DFT results

compound, symmetry, system, theory, remark, highest phonon wavenumber at q = 0 (without LO–TO splitting) [cm⁻¹], measured
CdF₄Zn, "Cmmm, no. 65", -, GGA-PBEsol, without LO-TO splitting, 486, -
NbSe₂, -, 2D form, r²SCAN, without LO-TO splitting, 293, -
Ag₉GaIn₂, "P2/m, no. 10", -, MACE-MPA-0 (machine-learned potential), doubtful; without LO-TO splitting, 138, -
CuPt₃, "Pmmm, no. 47", pressure: 5 GPa, MEAM (force field), without LO-TO splitting, 197, -
Al₄SSeTe₂, "P3m1, no. 156", same cell size and shape as Ga₄Te₂SeS, PET-OMAD-S+D3(BJ) (machine-learned potential), without LO-TO splitting, 458, -
B1 CNb, -, -, GGA-PBEsol, without LO-TO splitting, 542, "zone-centre TO phonon 17 THz (zone-centre optical mode, TO and LO not distinguished)"
MoSe2, -, "sheet, +0.5% uniaxial strain in its plane, at right angles to a shortest lattice vector", PET-OMAD-S (machine-learned potential), without LO-TO splitting, 356, -
3R-S₂W, -, under uniaxial strain of -1.6% in the [112̄0] direction, PBE+D3(BJ), without LO-TO splitting, 434, "unstrained S2W (P63/mmc): highest zone-centre phonon 438.3 cm⁻¹ (powder, 300 K, infrared reflectance)"
BiSbSe₂Te, -, 2D form, LDA, without LO-TO splitting, 192, -
P₂PbSi, "P3m1, no. 156", -, PBE+D3(BJ), without LO-TO splitting, 527, -
In5P3As2, R3m, -, GFN1-xTB (tight binding), without LO-TO splitting, 348, -
Y2CdSe4, P3m1, -, GGA-PBEsol, without LO-TO splitting, 314, -
LaNbSe₄, "P4̄m2, no. 115", -, MACE-MPA-0 (machine-learned potential), doubtful; without LO-TO splitting, 185, -
In2SeS, -, "sheet, +4% uniaxial strain in its plane, at right angles to a shortest lattice vector", GGA-PBEsol, without LO-TO splitting, 281, -
NiSi₂, "Fm3̄m, no. 225", -, GGA-PBEsol, without LO-TO splitting, 330, -
TiCo2Ni, P4/mmm, -, MACE-MPA-0 (machine-learned potential), without LO-TO splitting, 289, -